SnSi7 in P-4m2 by DFT (r2SCAN) => volume 22 Å³/atom
Co3PtSi4 in #146 by GFN1-xTB (tight binding) => volume 13 Å³/atom
CoRh in #187 by DFT-PBE => magnetic moment 1.2 μB/atom
B1 PY by DFT (r2SCAN) => density 4.342 g/cm³, mean distance to the nearest neighbour 2.841 Å, lattice constant a 5.681 Å, mean distance from the P site to its 6 nearest neighbours 2.841 Å [lab value: density 4.32 g/cm³ (X-ray), a = 5.662 Å (diffraction)]
GeNiPdSi in #6 by DFT-PBE => volume 14 Å³/atom
AuCu2 in P-3m1 by DFT (LDA) => lattice constant a 2.720 Å, lattice constant c 6.203 Å, density 13.54 g/cm³, mean distance to the nearest neighbour 2.519 Å, shortest distance from Cu to its first shell of neighbours 2.439 Å, longest distance from Cu to its first shell of neighbours 2.720 Å
ordered Zr0.5Hf0.5Si in #59 by PET-OMAD-S (machine-learned potential) => volume 17 Å³/atom
CoNiScY in #26 by PW91 => density of states within about 0.2 eV of the Fermi level 0.868 states/eV per atom
GeHf3Zr4 in #25, using the Hf3Zr4Sn cell parameters by DFT-PBE => density of states within about 0.2 eV of the Fermi level 1.046 states/eV per atom
ZrTi3Si4 in Pm, -3.6% uniaxial strain along [100] by LAK => density of states within about 0.2 eV of the Fermi level 0.241 states/eV per atom
Se4TaW in #187 by DFT (LDA) => density of states within about 0.2 eV of the Fermi level 0.434 states/eV per atom
CN4Ti5 in #87 by MACE-MPA-0 (machine-learned potential) => lowest optical phonon at the zone centre (negative if imaginary) 204.1 cm⁻¹
Co2PtRuSi4 in #166 by DFT-PBE => density of states within about 0.2 eV of the Fermi level 0.478 states/eV per atom
Cd2CrO4 in #55 by DFT (r2SCAN) => calculated gap between filled and empty bands at the mesh's k-points, which can be wider than the band gap (0 if under 0.1 eV) 0.00 eV
AsINb in #8 by PET-OMat-S (machine-learned potential) => shear modulus (Hill average) 16.29 GPa, Young's modulus (Hill average) 40.71 GPa
Ge3S5Se in #156 by PET-OMat-S+D3(BJ) (machine-learned potential) => shear modulus (Hill average) 20.13 GPa, Young's modulus (Hill average) 52.39 GPa, elastic constant C11 134.6 GPa, elastic constant C12 47.75 GPa, elastic constant C13 17.08 GPa, elastic constant C33 40.93 GPa
Al6As5P in #8 by DFT (r2SCAN) => density 3.494 g/cm³, mean distance to the nearest neighbour 2.430 Å, lattice constant a 17.38 Å, lattice constant b 3.993 Å, lattice constant c 7.986 Å, β of the conventional cell 103.3 °
GeInSbTe4 in #119, at 6 GPa by MACE-MPA-0 (machine-learned potential) => volume 28 Å³/atom
Hf2O9Pb3Sn in #8 by DFT (r2SCAN) => density 9.754 g/cm³, mean distance to the nearest neighbour 2.113 Å, lattice constant a 10.18 Å, lattice constant b 5.817 Å, lattice constant c 7.135 Å, β of the conventional cell 90.48 °
η-Cu2In in #194 by DFT (LDA) (remark: doubtful: it includes the strain energy of another functional's geometry) => formation energy 0.1 eV/atom [lab value: formation enthalpy -24 kJ/mol, or -0.0829 eV/atom (η)]
AlB5N6 in #187 by PET-OMAD-S+D3(BJ) (machine-learned potential) => volume 10 Å³/atom
GaSe, 2D sheet by DFT (r2SCAN) => calculated smallest direct gap 2.552 eV
CoCsF6Zn in #74 by DFT (r2SCAN) => largest spin moment on one atom 3.210 μB
2H-CuInO2 in #194, strained +3.6% in shear between [11-20] and [0001] by DFT (r2SCAN) (remark: without LO-TO splitting) => highest zone-center phonon 722 cm-1 [lab value: unstrained CuInO2 (3-layer polytype, R-3m): highest zone-centre phonon 678 cm⁻¹ (powder, Raman)]